We ran rigid-ion Morse (force field) on anatase-type tin dioxide (space group I4_1/amd, #141) (remark: without LO-TO splitting) and found that its highest-frequency Γ mode without LO–TO splitting is 773 1/cm. Experimentally, SnO2 (rutile, P42/mnm) has a highest zone-centre phonon of 779.5 cm⁻¹ (powder, 80 K, Raman spectroscopy).
When monoclinic K2Ge2Se5 (space group P2_1/m, #11) ([001], [010] shear strain component = +4.5%) is calculated with PBE (remark: doubtful: the cell may not be fully relaxed), the harmonic mean of the directional hole effective masses is 2.914 m₀ and the E_strained − E_unstrained is 0.343 meV/atom.
We ran PBEsol on monoclinic MgCd2ZnS4 (space group Cm, #8) and found that its volume is 22.8 Å³ per atom.
When rhombohedral BiInO3 (bismuth indate) (space group R32, #155) is calculated with PBEsol, the ρ_calc is 8.438 g cm⁻³, the mean nearest-neighbour distance is 2.225 Å, the length of lattice vector a is 5.792 Å, the c is 15.11 Å and the average distance from the Bi site to its 6 nearest neighbors is 2.383 Å.
We ran GFN1-xTB (tight binding) on Rh (rhodium) (at 10 GPa) and found that its volume is 13.6 Å³ per atom. When Rh (Fm-3m) at ambient pressure is measured, the volume is 13.75 Å³/atom (diffraction).
We ran GW (G0W0@PBE) on trigonal Al2PAs (space group P3m1, #156) and found that its calculated lowest direct bandgap is 2.793 eV.
We ran LDA on monoclinic SnSiO4 (space group C2/m, #12) (under biaxial strain of +2% in the (100) plane) and found that its calculated lowest direct bandgap is 2.494 eV.
When tetragonal Al2Cu (space group I4/mmm, #139) (uniaxial ε_[100] = +2%, ε⊥ = 0) is calculated with PET-MAD-S 1.6 (machine-learned potential), the E_strained − E_unstrained is 2.703 meV/atom and the uniaxial tensile stress (negative in compression) is 2.974 GPa.
We ran RPBE on ScIn2GaO6 (space group R3) (remark: doubtful: it includes the strain energy of another functional's geometry) and found that its E_form is -1.90 eV atom⁻¹.
We ran PET-OMat-S (machine-learned potential) on orthorhombic Ta2TiNbO8 (space group Imm2, #44) (remark: without LO-TO splitting) and found that its highest-frequency Γ mode without LO–TO splitting is 700 1/cm.
We ran PBEsol on PbFe2TiO6 (space group R3) and found that its E_form is -1.77 eV atom⁻¹.
We ran r²SCAN+rVV10 on orthorhombic SrCuOS (space group Cmcm, #63) and found that its E_form is -1.60 eV atom⁻¹.
When cubic Ba2ZrPbO6 (space group Fm-3m, #225) (under biaxial strain of -2% in the (111) plane) is calculated with MACE-MPA-0 (machine-learned potential), the volume is 15.5 Å³ per atom.
We ran PBEsol on tetragonal MnFe2Ga (space group I4/mmm, #139) (under biaxial strain of +0.75% in the (001) plane) and found that its calculated VBM–CBM gap is 0.00 eV.
We ran PBEsol on trigonal Y2NAs (space group P3m1, #156) and found that its E_form is -1.12 eV atom⁻¹.
When tetragonal Ca2PbSnO6 (space group I4/m, #87) is calculated with PBEsol, the E_form is -2.01 eV atom⁻¹.
We ran RPBE on trigonal In3PAsSb (space group P3m1, #156) and found that its E_form is -0.19 eV atom⁻¹.
When orthorhombic Pb2STe (space group Pmm2, #25) (under biaxial strain of -1.5% in the (100) plane) is calculated with PBE, the conduction-band effective mass is 0.20 m₀.
We ran HSE06 on hexagonal MnSe (manganese selenide) (space group P6_3/mmc, #194) (under biaxial strain of +1.5% in the (10-10) plane) and found that its net spin moment is 0.00 μ_B/atom.
We ran LAK on cubic HfPtSi (space group F-43m, #216) (+1% strain applied along the [001] axis) and found that its calculated lowest direct bandgap is 2.624 eV.
When monoclinic Hf2TaNbC4 (space group C2/m, #12) is calculated with MACE-MPA-0 (machine-learned potential), the frequency of the lowest Γ-point optical mode (negative values denote imaginary frequencies) is 113.7 1/cm.
We ran vdW-DF on monoclinic nickel tungstate (moments aligned ferromagnetically) and found that its E_form is -1.91 eV atom⁻¹. Measurements on NiWO4 (monoclinic, P2/c) find a formation enthalpy of -1128.8 kJ/mol (298 K).
We ran PBE on Co2Ni2Al3 (space group R-3m) (remark: doubtful: it includes the strain energy of another functional's geometry) and found that its E_form is -0.10 eV atom⁻¹.
We ran GLLB-SC on cubic perovskite cesium cadmium fluoride (space group Pm-3m, #221) (+1.2% strain applied along the [001] axis) and found that its calculated lowest direct bandgap is 7.370 eV.